Simulation summary

When AlHg3La (space group #107) (-0.5% biaxial strain in the (001) plane) is calculated with HSE, the average DOS within approximately ±0.2 eV of the Fermi level is 0.342 states/eV per atom. As measured, Cu2GeSe3 (Cc) has a volume of 21.48 Å³/atom (293 K, diffraction). We ran WC on orthorhombic copper germanium selenide (space group #44) and found that its mean atomic volume is 21.7 A^3/atom. When TiW3 (space group #40) is calculated with HISS+SOC (remark: doubtful), the average DOS within approximately ±0.2 eV of the Fermi level is 0.640 states/eV per atom. When Ni3Rh (space group #221) is calculated with PET-OMat-S (machine-learned potential) (remark: without LO-TO splitting), the top zone-centre optical mode is 254 cm⁻¹. We ran r2SCAN+rVV10 on F6InSbV (space group #143) (+2% biaxial strain in the (0001) plane) and found that its maximum local spin moment is 2.357 μ_B, its E_strain is 3.073 meV per atom and its average in-plane stress (σ_xx + σ_yy)/2 (tensile > 0) is 1.562 GPa. We ran DFT-LDA on Mo3Nb2Ti (space group #35) (+3.6% biaxial strain in the (100) plane, other dimensions held) and found that its average DOS within approximately ±0.2 eV of the Fermi level is 1.130 states/eV per atom. When TaSe2H (space group R3m) is calculated with PET-OMAD-S+D3(BJ) (machine-learned potential), the elastic constant C44 is 14.38 GPa and the VRH Poisson's ratio is 0.264. When Cs2Rb2BeAsP (space group R3m) (+0.75% biaxial strain in the (0001) plane) is calculated with GGA-PBEsol, the mean atomic volume is 38.6 A^3/atom. Experiment gives LaCuOS (P4/nmm) a volume of 17.00 Å³/atom (diffraction). When lanthanum copper oxysulfide (space group #129) is calculated with r²SCAN, the mean atomic volume is 16.9 A^3/atom. We ran r²SCAN on zinc orthotitanate (space group #164) and found that its minimum optical phonon frequency ω_min at the Γ point (imaginary modes negative) is -70.35 cm⁻¹. We ran PET-OMat-S (machine-learned potential) on In5MgNi4Sn2 (space group #111) and found that its G_Hill is 31.94 GPa, its isotropic Young's modulus in the Voigt–Reuss–Hill (VRH) scheme is 83.89 GPa, its ω_max(Γ) of the simulation cell is 220.0 cm⁻¹, its mixing energy relative to Ni4Mg3In5 and Ni4In5Sn3 in the P-43m structure is -2.761 meV per atom, its VRH Poisson's ratio is 0.313 and its longitudinal sound velocity v_l (polycrystalline) is 3.985 km/s. When Al3AsSb2 (space group P63mc) is calculated with DFT-LDA, the calculated electronic band gap is 0.23 eV.